Calculated properties

With rev-vdW-DF2, we obtain for B2 IrAl in Pm-3m a bulk modulus of 230 GPa.
Calculations on VSn2S6 in P-3m1 with DFT (LDA) yield a net magnetic moment of 0.11 μB per atom.
Calculations on tetragonal SnSi2Ge3 in I-4m2, no. 119 with MACE-MPA-0 (machine-learned potential) yield a volume of 23.9 Å³ per atom.
With SevenNet-0 (machine-learned potential), we obtain for In2NP in R3m a volume of 20.8 Å³ per atom.
With PET-MAD-S 1.6 (machine-learned potential), we obtain for monoclinic caustic soda a volume of 10.1 Å³ per atom. In experiments on it, the volume is 10.98 Å³/atom (diffraction).
Calculations on Cs2LiLaCl6 in P4/mmm (P4/mmm order with 33% unlike pairs) with CHGNet 0.3.0 (machine-learned potential) yield an energy relative to the Fm-3m order of 65.06 meV/atom.
With SevenNet-l3i5+D3(BJ) (machine-learned potential), we obtain for hexagonal MoSSe in P-6m2, no. 187 (uniaxial strain ε = -1% along [0001]) a volume of 18.3 Å³ per atom.
Calculations on cubic caesium calcium hydride (CsCaH3) in Pm-3m, no. 221 (-1% equibiaxial strain in (111)) with r2SCAN+D4 yield a hole mass (harmonic mean over directions) of 0.884 m_e, an energy relative to the unstrained cell of 0.736 meV/atom and a mean in-plane stress, positive in tension of -0.620 GPa.